Simulation summary

With HSE06, we obtain for Cs2Li2P2Se6 (C2/m) a calculated band gap of 2.5 eV.

With HSE06, we obtain for ZnBeS2 (R3m) a calculated band gap of 3.9 eV.

With HSE06, we obtain for K2Bi8Se13 (C2/m) a calculated band gap of 1.3 eV. Experiment gives K2Bi8Se13 (β, P21/m) an optical gap of 0.54 eV (approximate value, optical).

With HSE06, we obtain for SbO(PO4) (C2/c) a calculated band gap of 4.9 eV.

Calculations on Sr7CaMn4Sb4O24 (I-4) with HSE06 yield a calculated band gap of 2.3 eV.

With r2SCAN, we obtain for Ca2Cu2HfS5 (C2/m) a calculated band gap of 0.4 eV.

Calculations on NaAg4F5 (I4/m) with DD-RSH-CAM with spin-orbit coupling yield a calculated band gap of 3.2 eV.

Calculations on Hg2OBr2 (P-1) with HSE06 yield a calculated band gap of 3.3 eV.

Calculations on ZnIrB4C16N16 (C2/m) with HSE06 yield a calculated band gap of 2.8 eV.

Calculations on KAsSe2 (Cc) with DD-r2SCANH with spin-orbit coupling yield a calculated band gap of 2.7 eV.

With r2SCANh, we obtain for B20 RuGe a calculated band gap of 0.6 eV. Measurements on it find a band gap of 0.15 eV (B20 cubic, ceramic, electrical resistivity).

Calculations on CuAlSnSe4 (I-4) with HSE06 yield a calculated band gap of 1.8 eV. Measurements on CuAlSnSe4 (tetragonal) find a band gap of 1.9 eV.